formula, symmetry, case, theory, remark, result, experiment
cubic As1 B4 P3, "P-43m, no. 215", -, GFN1-xTB (tight binding), -, bulk modulus K 159 GPa, -
PbCd5Se6, R3, -, AM05, -, volume per atom 30.1 Å^3/atom, -
tetragonal intermetallic BaMgAl₃, "I-4m2, no. 119", +2% uniaxial strain along [100], r2SCAN, -, lowest ω_opt(Γ) (< 0 if imaginary) 108.3 cm^-1, -
hexagonal intermetallic SrMg₃Cu₂, "P6/mmm, no. 191", -, TPSS, -, D(E) averaged from about 0.2 eV below to about 0.2 eV above EF 0.563 states/eV per atom, -
monoclinic Pb₂Sn₂HgS₅ (lead tin mercury sulfide), "Cm, no. 8", +1.5% biaxial strain in the (010) plane, MACE-MPA-0 (machine-learned potential), -, E_strained − E_unstrained 2.620 meV atom⁻¹; avg. in-plane stress (+ = tension) 1.026 GPa, -
CaAu2, Imma, -, r2SCAN, without LO-TO splitting, highest-frequency Γ mode without LO–TO splitting 203 cm^-1, -
orthorhombic intermetallic V₂AlZn₅, "C222, no. 21", -, HSE06, -, magnetic moment 0.63 μB per atom, -
monoclinic SrIn₂I₄ (strontium indium iodide), "C2/m, no. 12", -, r2SCAN+rVV10, -, lattice constant a 15.24 Å; b 4.736 Å; c lattice constant 10.35 Å; density ρ 4.686 g/cm^3; average nearest-neighbour interatomic distance 3.238 Å; interaxial angle β in the conventional cell 128.5 degrees, -
monoclinic MgHgZnSe₃ (magnesium mercury zinc selenide), "Cm, no. 8", -, r2SCAN+D3(BJ), -, E_f -0.83 eV atom⁻¹, -
tetragonal intermetallic Ca₂LaSc, "P4mm, no. 99", on the lattice of Ca2LaY, HISS, -, calculated bandgap energy 0.00 eV, -
PF5, P63/mmc, at 1 GPa, revM11, -, calculated smallest direct gap 15.84 eV, -
triclinic Ge1 I4 Si3 Te4, "P1, no. 1", -2.25% biaxial strain in the (010) plane, r2SCAN+D3(BJ), -, lowest ω_opt(Γ) (< 0 if imaginary) 30.95 cm^-1, -
tetragonal Ca2 N1 Sb1 Zn1, "P4/mmm, no. 123", -, PBEsol, without LO-TO splitting, highest-frequency Γ mode without LO–TO splitting 510 cm^-1, -
monoclinic Pt2 S2 Se4 Zr1, "C2/m, no. 12", -, HSE06, -, calculated bandgap energy 1.19 eV, -
rhombohedral As1 Lu1 Sc1 Te1, "R3m, no. 160", -, r2SCAN, -, density ρ 7.289 g/cm^3; average nearest-neighbour interatomic distance 2.797 Å; lattice constant a 3.987 Å; c lattice constant 20.97 Å; ⟨d⟩ from the Lu site to its 6 NNs 2.949 Å, -
tetragonal Ag1 La1 O1 Se1, "P4/nmm, no. 129", +2% uniaxial strain along [001], HSE06, -, calculated bandgap energy 2.15 eV, -
In4P3Sb, Amm2, -0.75% biaxial strain in the (100) plane, r2SCAN, -, longest In–X distance (X = first-shell neighbor) 2.747 Å; ε⊥ (normal to the (100) plane) 0.553 %, -
orthorhombic intermetallic TaNb₂Mo₃, "Amm2, no. 38", -, r2SCAN+SOC, -, volume per atom 16.7 Å^3/atom, -
cubic intermetallic BaCa₃Pd, "Pm-3m, no. 221", -, PBEsol, -, volume per atom 37.3 Å^3/atom, -
trigonal intermetallic FeMo₃Al₂, "P3m1, no. 156", -, EAM (force field), not the ground state, volume per atom 15.7 Å^3/atom, -
orthorhombic intermetallic Pd₄Ga, "Cmmm, no. 65", on the lattice of Pd4Si, PBEsol, -, D(E) averaged from about 0.2 eV below to about 0.2 eV above EF 0.537 states/eV per atom, -
monoclinic intermetallic Zn₂GaAl, "C2/m, no. 12", -, HISS, -, volume per atom 15.9 Å^3/atom, -
orthorhombic SrN₆ (strontium nitride), "Fddd, no. 70", -, HSE06, -, lattice constant a 6.118 Å; b 11.58 Å; c lattice constant 12.03 Å; density ρ 2.675 g/cm^3; average nearest-neighbour interatomic distance 1.384 Å, "a = 6.12, b = 11.546, c = 11.826 Å (single crystal, single-crystal X-ray diffraction, on the paper's own axes), density = 2.73 g/cm³"
rhombohedral P1 Pt4 Si1, "R-3m, no. 166", -, HSE06, without LO-TO splitting, highest-frequency Γ mode without LO–TO splitting 348 cm^-1, -
orthorhombic intermetallic Pd₅Hf, "Cmmm, no. 65", on the lattice of Pd5Zn, HSE06, -, D(E) averaged from about 0.2 eV below to about 0.2 eV above EF 0.250 states/eV per atom, -
tetragonal Ge1 Si1 Ti2 Y2, "P4mm, no. 99", -, HSE06, doubtful: it includes the strain energy of another functional's geometry, E_f -0.76 eV atom⁻¹, -
tetragonal Hg1 Mn4 Se1 Te4, "I-4, no. 82", -, PBEsol, not the ground state, calculated bandgap energy 0.00 eV, -
orthorhombic Ba5 S1 Se4, "Immm, no. 71", +2.4% uniaxial strain along [010], PBEsol, -, E_strained − E_unstrained 5.055 meV atom⁻¹; σ_uniaxial (tensile > 0) 1.867 GPa, -
B2 NiMn, "Pm-3m, no. 221", -, r2SCAN-L, -, volume per atom 12.4 Å^3/atom, volume = 13.23 Å³/atom (diffraction)
CsRb2Br3, P-3m1, -, PET-MAD-S 1.6 (machine-learned potential), -, isotropic shear modulus μ (Hill approximation) 6.71 GPa; Young's modulus E in the Hill approximation 16.93 GPa; C11 20.19 GPa; C12 5.68 GPa; C13 9.31 GPa; C33 17.35 GPa, -
tetragonal intermetallic BaZnAl₃, "I-4m2, no. 119", -, LDA, -, volume per atom 21.7 Å^3/atom, -
monoclinic As2 Ba1 O8 Pt1, "C2/m, no. 12", -, r2SCAN, doubtful, hole conductivity effective mass (directional harmonic mean) 2.357 m_e, -